Calculated properties

crystal  space group  case  method  remark  result  measured
InB6Sb7  R3m  -  PET-OMat-S (machine-learned potential)  without LO-TO splitting  highest zone-center phonon frequency 606 cm-1  -
silicon dioxide (SiO₂)  C2/c  under biaxial strain of -1.5% in the (001) plane  GGA-PBE  doubtful  hole mass (harmonic mean over directions) 2.692 m_e  -
Mo1 N2 Zr1  P3̄m1  -  GGA-PBE  -  volume 11.2 Å³/atom  -
ordered Ge₀.₂₅Si₀.₇₅C  P3m1  uniaxial [0001] strain of +1.5%  PET-OMat-S+D3(BJ) (machine-learned potential)  -  volume 10.8 Å³/atom  -
Be5 O6 Zn1  Cm  under biaxial strain of -1% in the (001) plane  GGA-PBE  -  energy relative to the unstrained cell 2.255 meV/atom; mean in-plane stress, positive in tension -4.351 GPa  -
ilmenite-type sodium niobium oxide  R3̄  -  GGA-PBE  -  volume 13.5 Å³/atom  volume 12.83 Å³/atom (diffraction)
Co6 Eu6 P17  I4̄3m  -  PBE+U  -  largest spin moment on one atom 6.670 μB  -
Ga5Al5C6N2  P3m1  -  GGA-PBEsol  -  formation energy -0.05 eV/atom  -
Hf1 Mo1 S4  P6̄m2  -  LDA  doubtful  density of states within about 0.2 eV of the Fermi level 0.147 states/eV per atom  -
ordered Sc₂S₁.₅Se₁.₅  -  free-standing 2D crystal  LAK  -  ionization energy 7.01 eV  -
Hf1 Ni1 Si4  P2/c  under 9 GPa  GGA-PBEsol  -  volume 13.2 Å³/atom  -
Al1 In1 O3  Pm3̄m  under 6 GPa  r²SCAN  -  density of states within about 0.2 eV of the Fermi level 0.167 states/eV per atom  -
Al2 As4 Ga3 P1  R3m  -  r2SCAN+D4  -  formation energy -0.52 eV/atom  -
CdSb-type zinc monoantimonide  -  uniaxial [100] strain of -1%  r²SCAN  -  lowest optical phonon at the zone centre (negative if imaginary) 42.06 cm⁻¹  -
TlO4Cl  F-43m  +3% biaxial strain in the (001) plane, other dimensions held  GGA-PBE  doubtful  hole mass (harmonic mean over directions) 4.117 m_e  -
B1 Cu2 Ga1 Te4  I4̄  -  revPBE+D3(BJ)  doubtful  mean electron effective mass 0.21 m_e  -
MnO2  P42nm  at 4 GPa  r²SCAN  -  mean electron effective mass 1.27 m_e  -
ordered NbAs₀.₅P₀.₅  Imm2  under biaxial strain of -0.75% in the (001) plane  PET-OMAD-S (machine-learned potential)  -  energy relative to the unstrained cell 1.673 meV/atom; mean in-plane stress, positive in tension -2.188 GPa  -
BST50 (BaSrTi₂O₆)  Imm2  under biaxial strain of +2.4% in the (010) plane  rigid-ion Morse (force field)  doubtful  energy relative to the unstrained cell 9.472 meV/atom; mean in-plane stress, positive in tension 4.929 GPa  -
ordered HgSe₀.₅Te₀.₅  P4̄m2  lattice parameters set to Cd₂SeTe values  GGA-PBE  -  calculated band gap 0.00 eV  -
LuAl3O6  R3  -1.6% uniaxial strain along [1-100]  HSEsol  -  calculated band gap 6.66 eV  -
calcium titanium oxide (CaTiO₃)  P4mm  -  PBE0  -  calculated band gap 4.49 eV  CaTiO3 (Pnma): band gap 3.2 eV (powder, 295 K, UV-vis absorption)
As1 Bi1 Mn1 V1  P3m1  -  r²SCAN  -  net magnetic moment 1.15 μB/atom  -
Cd3 O8 Sc2 Sn1  Cm  uniaxial [001] strain of +2%  SevenNet-0+D3(BJ) (machine-learned potential)  -  volume 14.2 Å³/atom  -
Bi1 Cd2 O6 V1  Cmc2₁  -  r²SCAN  -  largest spin moment on one atom 0.000 μB  -
WGeSi  Cm  -  SevenNet-0 (machine-learned potential)  -  bulk modulus 166 GPa  -
ordered PbS₀.₅Te₀.₅  Pmm2  under biaxial strain of -3% in the (100) plane  r²SCAN  -  mean electron effective mass 0.21 m_e  -
La1 Lu1 O6 Y2  P3m1  -  GGA-PBE  -  density 6.877 g/cm³; mean distance to the nearest neighbour 2.305 Å; lattice constant a 3.718 Å; lattice constant c 11.86 Å; mean distance from the Lu site to its 4 nearest neighbours 2.222 Å  -
Al1 In2 N1 Sb2  I4̄m2  -  LDA  -  density of states within about 0.2 eV of the Fermi level 0.309 states/eV per atom; elastic constant C11 68.92 GPa; elastic constant C12 77.97 GPa; elastic constant C13 58.19 GPa; elastic constant C33 78.41 GPa; elastic constant C44 27.68 GPa  -
C3 Hf3 N1 Ti1  R3m  biaxially strained by +1% in the (0001) plane, cell otherwise fixed  LDA  -  density of states within about 0.2 eV of the Fermi level 0.195 states/eV per atom  -
Mo1 Nb1  Cmmm  -  PBE+D2  -  formation energy -0.08 eV/atom  -
smithsonite (zinc carbonate)  -  under biaxial strain of +2.25% in the (0001) plane  GGA-PBEsol  -  lattice constant a 4.770 Å; lattice constant c 14.55 Å; density 4.358 g/cm³; mean distance to the nearest neighbour 1.464 Å; shortest distance from Zn to its first shell of neighbours 2.133 Å; longest distance from Zn to its first shell of neighbours 2.133 Å  unstrained ZnCO3 (R-3c): density 4.42 g/cm³; unstrained ZnCO3 (smithsonite, R-3c): a = 4.653, c = 15.026 Å